- monoclinic C₁₈H₁₉F₂FeN₆O₃S₂ (Cc, no. 9): LDA net magnetic moment μ 0.10 μB per atom
- cubic BiTe (Fm-3m, no. 225): BEEF-vdW K_0 43 GPa
- rhombohedral Zr₂LaNaO₆ (R3, no. 146), -1.5% uniaxial strain along [1-100]: HSE06+BSE (remark: doubtful) E_B of the lowest-lying direct exciton 0.646 eV, lowest optically allowed excitonic transition energy 5.039 eV, refractive index n at 589 nm with electron-hole interaction 2.175
- orthorhombic Zn₂Ba₃O₅ (Immm, no. 71): PBEsol (remark: doubtful: the gap is so narrow that the bands may be inverted) CBM effective mass 0.38 m0
- monoclinic Nb₂SeS (Cm, no. 8), -2% biaxial strain in the (001) plane: PBEsol electronic DOS in a window of about ±0.4 eV centered on the Fermi energy 0.617 states/eV per atom, energy relative to the unstrained structure 14.52 meV/atom, direction-averaged in-plane stress σ_ip (positive for tension) -6.905 GPa
- CdHfSi2O7 (C2): MACE-MPA-0 (machine-learned potential) atomic volume 12.6 Å³ per atom
- monoclinic C₆H₂F₄O₂ (P2₁/c, no. 14), at 1.5 GPa: rVV10 CBM effective mass 0.60 m0
- NpNi2Si2 (I4/mmm), +2.25% biaxial strain in the (110) plane, other dimensions held: PBEsol net magnetic moment μ 0.00 μB per atom
- tetragonal ZnNiFe₂P (P4/mmm, no. 123): SOGGA (remark: not the ground state) atomic volume 13.7 Å³ per atom
- PdNi7 (P-6m2): PBEsol formation energy from the elements 0.06 eV/atom
- trigonal CeAg₂N₂ (P-3m1, no. 164): PBEsol electronic DOS in a window of about ±0.2 eV centered on the Fermi energy 0.176 states/eV per atom
- monoclinic TiAgTe₂ (Cm, no. 8): PBEsol atomic volume 24.6 Å³ per atom
- orthorhombic PbTlI₃ (Cmcm, no. 63), +1.2% biaxial strain in the (001) plane: r²SCAN cell parameter a 4.718 Å, length of lattice vector b 15.41 Å, lattice parameter c 11.79 Å, density 6.137 g/cm³, average nearest-neighbor distance 3.292 Å, minimum distance from Pb to its nearest neighbors 3.220 Å [experiment: PbTlI3 (Cmcm): a = 4.625, b = 14.885, c = 11.857 Å (diffraction, on the paper's own axes); unstrained PbTlI3 (Cmcm): density = 6.6 g/cm³ (measured density)]
- Nb6AlAu (Pm-3): HSE06 electronic DOS in a window of about ±0.2 eV centered on the Fermi energy 1.260 states/eV per atom
- tetragonal WK₄O₅ (I4, no. 79): PBEsol CBM effective mass 0.72 m0
- trigonal Al₂InScO₆ (P-3m1, no. 164): SevenNet-l3i5+D3(BJ) (machine-learned potential) formation energy from the elements -2.85 eV/atom
- CaNiO (P42/mmc): LDA formation energy from the elements -1.62 eV/atom
- ScPtNS (P4/mmm): mBEEF electronic DOS in a window of about ±0.2 eV centered on the Fermi energy 0.220 states/eV per atom, average Fermi velocity 10.72 10⁵ m/s
- ZrSnS2Se2 (Cm), -3% biaxial strain in the (010) plane: r²SCAN atomic volume 24.6 Å³ per atom
- orthorhombic Ni₅Co₆Nb (Cmmm, no. 65): PBEsol formation energy from the elements 0.10 eV/atom
- hexagonal ScRbTe₂ (P6₃/mmc, no. 194): SevenNet-0 (machine-learned potential) formation energy from the elements -1.29 eV/atom
- trigonal Te (P3₁21, no. 152), -1.2% uniaxial strain along [0001]: r2SCAN-L atomic volume 36.8 Å³ per atom [experiment: unstrained Te (P3221): volume = 33.77 Å³/atom (diffraction)]
- triclinic C₇H₇IN₂O (P-1, no. 2): r2SCAN+D3(BJ) density 2.107 g/cm³, average nearest-neighbor distance 1.199 Å, cell parameter a 7.617 Å, length of lattice vector b 7.961 Å, lattice parameter c 8.357 Å, d_avg (I site to first-shell neighbours) 2.483 Å
- cubic MnCsCl₃: DD-RSH-CAM net magnetic moment μ 0.00 μB per atom
- tetragonal LuAsO₄ (I4₁/a, no. 88), on the lattice of LuVO4: r²SCAN calculated lowest direct band-gap energy E_dir 4.393 eV
- cubic Ca₂C (Fm-3m, no. 225): PBEsol formation energy from the elements 0.30 eV/atom
- trigonal Ni₇Ge₂Si₂ (P3m1, no. 156), at 3 GPa: r²SCAN electronic DOS in a window of about ±0.4 eV centered on the Fermi energy 0.491 states/eV per atom
- As4Al2NSb5 (Pm), on the lattice of In4Al2NSb5: r²SCAN average nearest-neighbor distance 2.502 Å, d_avg (As site to first-shell neighbours) 2.474 Å
- hexagonal Ga₆Al₂Hf (P6/mmm, no. 191): r2SCAN-L (remark: doubtful: the k-mesh, or the interpolation on it, may be too coarse) electronic DOS in a window of about ±0.2 eV centered on the Fermi energy 0.431 states/eV per atom
- tetragonal Pd₄Lu (I4/m, no. 87): optB88-vdW electronic DOS in a window of about ±0.2 eV centered on the Fermi energy 0.428 states/eV per atom
- BaBiN3 (Pm-3m): HSE06 atomic volume 16.4 Å³ per atom
- rhombohedral SnS₂ (R-3m, no. 166), -1.2% uniaxial strain along [1-100]: HSE06+D3 calculated band gap 2.12 eV [experiment: unstrained SnS2 (P-3m1): band gap = 2.2 eV (298 K, direct)]